DFT results

| Crystal | Symmetry | Theory | Remark | ΔHf [eV/atom] | measured |
|---|---|---|---|---|---|
| V2Ru21B6 | Fm-3m | DFT (PBE) | - | -0.1 | - |
| CdNi2Ca5 | I4/mcm, No. 140 | DFT (PBE) | - | -0.2 | - |
| Cu4Sc3GaO8 | P-3m1 | MACE-MPA-0 (machine-learned potential) | - | -2.2 | - |
| ordered Zr0.5Ti0.5Mo0.5W0.5O4 | Pm, No. 6 | AM05 | - | -2.5 | - |
| ScVCl6 | P-31m | MACE-MPA-0 (machine-learned potential) | doubtful: it includes the strain energy of another functional's geometry | -1.8 | - |
| GaSr6N5 | P63/mcm, No. 193 | DFT (PBE) | - | -0.6 | - |
| Sr2TiSnO6 | P4/mmm | DFT (PBEsol) | - | -2.8 | - |
| VPbCO | P3m1, No. 156 | DFT-LDA | - | -0.5 | - |
| AsNbO4 | P-1, No. 2 | DFT-LDA | doubtful: it includes the strain energy of another functional's geometry | -2.4 | - |
| Mo2TaB6 | P6/mmm, No. 191 | DFT-LDA | doubtful: it includes the strain energy of another functional's geometry | -0.5 | - |
| ordered W0.5Mo0.5Se1.75Te0.25 | P3m1, No. 156 | PBE+D3(BJ) | - | -0.6 | - |
| TiO2 | P3121, No. 152 | SevenNet-l3i5+D3(BJ) (machine-learned potential) | - | -2.9 | TiO2 (phase not stated): formation enthalpy = -218 kcal/mol, or -3.151 eV/atom (298 K) |
| ordered Hf0.8Zr0.2N | I4/m, No. 87 | DFT (PBEsol) | - | -2.0 | - |
| CuSe | P63mc, No. 186 | revTPSS | - | 0.0 | CuSe (P63/mmc): formation enthalpy = -39.6 kJ/mol (at 298 K, by calorimetry) |
| Co3Ta3GeSi2 | P-6, No. 174 | SevenNet-l3i5 (machine-learned potential) | - | -0.5 | - |
| YScN2 | C2/m | AM05 | doubtful: it includes the strain energy of another functional's geometry | -1.8 | - |